Simulation summary

| compound | space group | case | theory | remark | result | measured |
|---|---|---|---|---|---|---|
| tetragonal Ge$_{4}$Si$_{6}$W$_{5}$ | I4mm | Bi substitutional on Ge (Bi$_{Ge}$) (site 3 of 4), 12.5% Bi-doped | PBEsol | - | density of states within about 0.4 eV of the Fermi level 0.220 states/eV per atom | - |
| tetragonal AlInMg | P4/nmm | (100)-oriented surface, thickness t = 6.2 Å | r²SCAN | doubtful | density of states within about 0.2 eV of the Fermi level 0.387 states/eV per atom | - |
| monoclinic Al$_{2}$CuISe$_{3}$ | Cm | (010)-oriented surface, thickness t = 3.9 Å | HSE06 | - | computed band gap 3.15 eV | - |
| Be3HgZn2Te6 | P3m1 | - | r²SCAN | - | lattice constant a 4.191 Å; lattice constant c 20.99 Å | - |
| trigonal I$_{3}$Ru | P-31m | sheet, number of layers: 2 | rVV10 | doubtful | work function 5.44 eV | - |
| tetragonal RuSiY | P4/nmm | Pd substitutional on Ru (Pd$_{Ru}$), 1 in every 8 substituted | r²SCAN | - | lattice constant a 4.173 Å; lattice constant c 6.587 Å; mean distance from the doped site to its 4 nearest neighbours 2.508 Å; change in volume per atom -0.333 % | - |
| orthorhombic GeS$_{4}$Se$_{4}$Sn$_{3}$ | P222 | - | MN15-L | - | hole mass (harmonic mean over directions) 2.888 m_e | - |
| tetragonal Ru$_{3}$Ti$_{5}$ | P4/mmm | (110)-oriented surface, thickness t = 6.5 Å | HISS | doubtful: it includes the strain energy of another functional's geometry | surface energy 2.70 J/m² | - |
| triclinic C$_{4}$CoHgN$_{4}$Se$_{4}$ | P1 | P substitutional on N (P$_{N}$), 1 in every 8 substituted | DD-r2SCANH | - | computed widest gap near the Fermi level 2.806 eV; computed gap between filled and empty levels 2.806 eV; net spin moment of the cell 6 μB; largest spin moment on one atom 2.584 μB | - |
| orthorhombic BW | - | - | PBEsol | - | density of states within about 0.4 eV of the Fermi level 0.386 states/eV per atom | - |
| L10 HgPt | - | - | r²SCAN | - | lattice constant a 3.000 Å; lattice constant c 3.908 Å; density 18.68 g/cm³; mean distance to the nearest neighbour 2.884 Å; shortest distance between two atoms 2.884 Å | a = 2.971, c = 3.825 Å (diffraction) |
| MgRuAs | P-62m | (10-10) surface, 17.3 Å film | r2SCAN+SOC | - | work function 4.20 eV | - |